Q: What does PBE give for orthorhombic Nb₃O₈Ti in Cmmm, #65?
A: The density of states within about 0.4 eV of the Fermi energy is 0.519 states/eV per atom, the polycrystalline shear modulus in the Voigt-Reuss-Hill approximation is 95.97 GPa and the isotropic Young's modulus in the Voigt–Reuss–Hill (VRH) scheme is 252.6 GPa.

Q: What does PBE give for orthorhombic GeMoNiSi in Pmm2, #25?
A: The density of states within about 0.4 eV of the Fermi energy is 0.549 states/eV per atom.

Q: What does PBE give for MnFe2Co in Pmmm (-1.5% uniaxial strain along [100])?
A: The density of states within about 0.2 eV of the Fermi energy is 0.940 states/eV per atom, the Fermi velocity averaged over the Fermi surface is 2.630 10⁵ m/s, the electron spin polarization in an energy window around EF is 54.33 %, the maximum spin magnetic moment on a single atom is 2.496 μ_B, the elastic strain energy is 1.283 meV/atom and the uniaxial stress σ (positive in tension) is -2.570 GPa.

Q: What does PBE give for NaP2BiSe6 in P21 (+1% biaxial strain in the (001) plane)?
A: The hole eff. mass (directional harmonic avg.) is 1.276 mₑ, the elastic strain energy is 0.476 meV/atom and the average of the two in-plane principal stresses (tension taken as positive) is 0.321 GPa.

Task: estimate the PW91 result for trigonal C₂SiZr in P3m1, #156 (remark: doubtful: it includes the strain energy of another functional's geometry).
Answer: formation enthalpy -0.11 eV atom⁻¹

Task: estimate the GW (G0W0@PBE) result for orthorhombic O₄SiSn in Cmmm, #65 (uniaxially strained by +1.6% along [100]).
Answer: theoretical electronic band gap 3.97 eV

Task: estimate the PBEsol result for tetragonal AsIn₃Sb₂ in I4̄m2, #119 ((001) in-plane biaxial strain of +1.5%).
Answer: lowest optical phonon frequency at Γ (imaginary shown as negative) 36.18 cm-1

Task: estimate the PBE result for tetragonal Al₂LaLuO₆ in I4̄2m, #121.
Answer: hole eff. mass (directional harmonic avg.) 1.104 mₑ

Task: estimate the PBEsol result for alpha-titanium(II) oxide ((001) in-plane biaxial strain of +1%).
Answer: average volume per atom 10.6 Å^3/atom
In the lab, unstrained TiO (C2/m) shows a volume of 10.80 Å³/atom (diffraction).

Q: What does PBEsol give for monoclinic AlIn₅P₆ in Cm, #8 (uniaxially strained by -1% along [001])?
A: The theoretical electronic band gap is 0.90 eV.

Task: estimate the PBE+D3(BJ) result for monoclinic SSe₇Sn₄ in Pm, #6.
Answer: formation enthalpy -0.23 eV atom⁻¹

Q: What does r2SCAN give for tetragonal O₅SiW in I4mm, #107 (fixed GeWO₅ cell)?
A: The average distance from each atom to its closest neighbor is 1.771 Å and the average distance from the Si site to its 5 nearest neighbors is 1.765 Å.

Q: What does LDA (VWN) give for hexagonal Fe₆NbPb₆ in P6/mmm, #191?
A: The density of states within about 0.4 eV of the Fermi energy is 0.954 states/eV per atom, the electron spin polarization in an energy window around EF is -38.60 % and the maximum spin magnetic moment on a single atom is 2.357 μ_B.

Task: estimate the SCAN result for orthorhombic O₄TaTi in Pmmm, #47.
Answer: density of states within about 0.4 eV of the Fermi energy 0.426 states/eV per atom, electron spin polarization in an energy window around EF 43.55 % and maximum spin magnetic moment on a single atom 0.533 μ_B

Task: estimate the r2SCAN result for orthorhombic Ge₂O₈PbSi in Cmm2, #35 (remark: doubtful: it includes the strain energy of another functional's geometry).
Answer: formation enthalpy -1.74 eV atom⁻¹

Task: estimate the r2SCAN result for zinc blende gallium(III) nitride in F4̄3m, #216.
Answer: average volume per atom 11.4 Å^3/atom
In experiments on GaN (P63mc), the volume is 11.52 Å³/atom (diffraction).

Q: What does PBE give for orthorhombic Bi₂Sr₂Zn in Ibam, #72 (uniaxially strained by +1.2% along [001]) (remark: doubtful)?
A: The density of states within about 0.2 eV of the Fermi energy is 0.084 states/eV per atom.

Task: estimate the PET-OMat-S (machine-learned potential) result for monoclinic CrNbP₈ in C2, #5.
Answer: bulk modulus B0 113 GPa

Q: What does rev-vdW-DF2 give for beta-quartz silicon dioxide?
A: The S-wave velocity of the polycrystalline material is 4.499 km/s and the Debye temperature from elastic wave velocities is 626.3 K.
Experimentally, it has a transverse speed of sound of 4.015 km/s (β-quartz, single crystal, 1000 K, Hill average from single-crystal constants, resonance). Experimentally, SiO2 (amorphous) has a Debye temperature of 491 K (298 K, from elastic constants, from room-temperature elastic data).

Task: estimate the GW (G0W0@PBE) result for tetragonal GeSi₂ in I4̄m2, #119 (uniaxially strained by +2% along [001]).
Answer: theoretical smallest valence-to-conduction band gap at the same k-point 1.209 eV

Q: What does PBE give for Cu2Co3Ni3 in R-3m?
A: The formation enthalpy is 0.16 eV atom⁻¹.

Q: What does rSCAN give for sphalerite zinc telluride?
A: The formation enthalpy is -0.56 eV atom⁻¹.
As measured, it has a formation enthalpy of -119.2 kJ/mol (experimental value from handbooks).

Task: estimate the PBE result for SrMgCuSb2 in P3m1.
Answer: density of states within about 0.2 eV of the Fermi energy 0.466 states/eV per atom

Q: What does AM05 give for orthorhombic Hf₂Ti₇ in Amm2, #38?
A: The average volume per atom is 17.6 Å^3/atom.

Q: What does PBE give for tetragonal PbScY in I4/mmm, #139 ((001) in-plane biaxial strain of -1.5%)?
A: The strain along the (001) plane normal is 0.693 %.

Q: What does PBE give for TiSi4C5 in R3m (-1.2% biaxial strain in the (11-20) plane)?
A: The lattice parameter c is 38.48 Å, the mass per unit volume is 3.382 g/cm^3, the average distance from each atom to its closest neighbor is 1.894 Å, the shortest center-to-vertex distance in the Ti coordination polyhedron is 1.974 Å, the maximum distance from Ti to its first-shell neighbors is 2.054 Å and the strain along the (112̄0) plane normal is 0.549 %.

Q: What does GFN1-xTB (tight binding) give for monoclinic GeN₈Si₄Sn in Pm, #6 ((001) in-plane biaxial strain of -2%) (remark: doubtful)?
A: The hole eff. mass (directional harmonic avg.) is 2.581 mₑ.

Task: estimate the PBEsol result for a sheet of lead(II) selenide (ΔL/L0 = +1% along the in-plane direction orthogonal to a shortest lattice vector, other dimensions clamped).
Answer: average distance from each atom to its closest neighbor 2.790 Å, separation of the outermost nuclei along the surface normal 2.849 Å, shortest center-to-vertex distance in the Se coordination polyhedron 2.790 Å and maximum distance from Se to its first-shell neighbors 3.074 Å

Q: What does r2SCAN+rVV10 give for a sheet of ClScTe (uniaxially strained by +1% along a shortest lattice vector)?
A: The hole eff. mass (directional harmonic avg.) is 1.616 mₑ.

Q: What does PET-OMAD-S (machine-learned potential) give for monoclinic GeO₆Si₂ in C2, #5?
A: The average volume per atom is 13.1 Å^3/atom.

Task: estimate the r2SCAN+rVV10 result for WMo3S3Te5 in Cm.
Answer: effective mass of electrons 0.63 mₑ

Q: What does LDA give for hexagonal B₂NSb in P6̄m2, #187?
A: The formation enthalpy is 1.48 eV atom⁻¹.